Experiment gives InPS4 (I-4) a volume of 23.87 Å³/atom (diffraction). With vdW-DF-cx, we obtain for InPS4 [I-4] a V/N of 24 Å3/atom. In the lab, In2HgTe4 (I-42m) shows a band gap of 0.9 eV (defect stannite, single crystal, 300 K, direct, E perpendicular to c, electroreflectance). Calculations on defect stannite In<sub>2</sub>HgTe<sub>4</sub> (r2SCAN+rVV10 optimized structure) with G0W0 from PBE yield a calculated E<sub>g</sub>^dir of 1.12 eV. As measured, Mn2Sb (P4/nmm) has a formation enthalpy of -7.8 kcal/mol (298 K). With vdW-DF3-opt2, we obtain for tetragonal Mn2Sb [P4/nmm] a formation energy from the elements of 0.1 eV atom⁻¹. Measurements on HfB2 (P6/mmm) find a = 3.14, c = 3.48 Å (powder). With r²SCAN, we obtain for hexagonal HfB<sub>2</sub> a cell parameter along the c axis of 3.482 Å. Experiment gives EuS (Fm-3m) a zone-centre LO phonon of 278 cm⁻¹ (cubic, 2 K, IR measurement). Calculations on rock-salt EuS with r2SCAN+D4 (remark: the same as its TO mode, since it is a metal in this method) yield a longitudinal-optical (LO) phonon frequency at the Brillouin zone center of 201 cm⁻¹. Calculations on Ba<sub>2</sub>B<sub>10</sub>O<sub>17</sub> [P-1] with GGA-PBEsol (remark: it relaxed far from the starting structure) yield a cell length a of 6.730 Å, a unit-cell parameter b of 9.935 Å, a cell parameter along the c axis of 10.158 Å, a unit cell angle ∠(b, c) of 75.57 degrees, a unit cell parameter beta of 82.56 degrees and an angle between the a and b axes of 72.64 degrees. As measured, WSi2 (I4/mmm) has a volume of 13.48 Å³/atom (diffraction). With HSE06+D3, we obtain for tetragonal WSi<sub>2</sub> a V/N of 13 Å3/atom. Calculations on 1T-PtS<sub>2</sub> with HSEsol (remark: the highest of several in any direction) yield a longitudinal-optical (LO) phonon frequency at the Brillouin zone center of 355 cm⁻¹. In the lab, Cd3As2 (I41/acd) shows a = 12.67, c = 25.48 Å (α, body-centered tetragonal, single crystal, X-ray Weissenberg photographs). Calculations on alpha-Cd<sub>3</sub>As<sub>2</sub> [I4<sub>1</sub>/acd] with revTPSS yield a cell length a of 12.668 Å and a cell parameter along the c axis of 25.429 Å. As measured, PdCu3 (Pm-3m) has a = 3.662 Å (α', ordered Cu3Au type). With HSEsol, we obtain for L12 PdCu3 [Pm-3m] a cell length a of 3.664 Å. Measurements on Bi4CsTe6 (C2/m) find a = 51.92, b = 4.402, c = 14.512 Å (single crystal, 293 K, single-crystal X-ray diffraction, on the paper's own axes). Calculations on Bi<sub>4</sub>CsTe<sub>6</sub> [C2/m] with SCAN yield a cell length a of 52.104 Å, a unit-cell parameter b of 4.418 Å, a cell parameter along the c axis of 14.494 Å and a unit cell parameter beta of 100.89 degrees. In experiments on SnS2 (P-3m1), the refractive index is 2.85 (in the basal plane) and the size of the birefringence is 0.69 (CdI2 type, single crystal, at 690 nm). With r2SCAN+rVV10 with independent particles and r2SCAN+rVV10's gap, at 589 nm, we obtain for 2H-SnS2 [P-3m1] (on the r2SCAN+rVV10 structure) an index of refraction of 3.09 and a refractive index anisotropy (Δn) of 0.0395. In the lab, HfRh3 (Pm-3m) shows a volume of 14.96 Å³/atom (diffraction). Calculations on HfRh3 [Pm-3m] with LDA yield a V/N of 14 Å3/atom. Calculations on ilmenite TiFeO<sub>3</sub> (r2SCAN+U relaxed structure) with HSE yield a calculated bandgap of 2.5 eV. With rVV10, we obtain for Eu<sub>3</sub>S<sub>4</sub> [I-43d] a formation energy from the elements of -2.1 eV atom⁻¹. Measurements on Pb5S2I6 (C2/m) find an optical gap of 2.0 eV (single crystal, 298 K, approximate value, reflectance). Calculations on Pb<sub>5</sub>S<sub>2</sub>I<sub>6</sub> [C2/m] (r2SCAN+rVV10 optimized structure) with r2SCANh yield a calculated bandgap of 2.6 eV. In experiments on AlO(OH) (Pnma), the bulk modulus is 145.3 GPa (ultrasonics by Haussühl). With LAK, we obtain for diaspore (AlO(OH)) [Pnma] a compression modulus of 153 GPa. In experiments on MoC (hexagonal), the Poisson's ratio is 0.204. With BLYP, we obtain for TiP-type MoC an orientation-averaged shear modulus G of 120 GPa, a Young's modulus (isotropic average) of 317 GPa, an isotropic Poisson's ratio of 0.324, a C11 of 465 GPa, a C12 of 141 GPa and a C13 of 268 GPa. In the lab, NiCl2 (R-3m) shows a volume of 20.31 Å³/atom (diffraction). With r²SCAN, we obtain for CdCl2-type NiCl<sub>2</sub> a V/N of 21 Å3/atom. When TlBr (Pm-3m) is measured, the formation enthalpy is -173.2 kJ/mol (298.15 K). Calculations on B2 TlBr with BEEF-vdW yield a formation energy from the elements of -0.9 eV atom⁻¹. In experiments on CrNaSi2O6 (C2/c), the volume is 10.50 Å³/atom (297 K, diffraction). With vdW-DF3-opt2, we obtain for CrNaSi<sub>2</sub>O<sub>6</sub> pyroxene a V/N of 11 Å3/atom. Calculations on W<sub>3</sub>Al<sub>2</sub>O<sub>12</sub> [Pbcn] with RPBE (remark: the highest of several in any direction) yield a longitudinal-optical (LO) phonon frequency at the Brillouin zone center of 1000 cm⁻¹. As measured, Fe2O3 (R-3c) has a = 5.039 Å (hematite, powder, natural sample, XRD Rietveld refinement). Calculations on hematite (Fe<sub>2</sub>O<sub>3</sub>) with rVV10 yield a cell length a of 5.028 Å and a cell parameter along the c axis of 13.882 Å. As measured, VSi2 (P6422) has a formation enthalpy of -30 kcal/mol (298 K). Calculations on C40 VSi<sub>2</sub> with BLYP yield a formation energy from the elements of -0.1 eV atom⁻¹.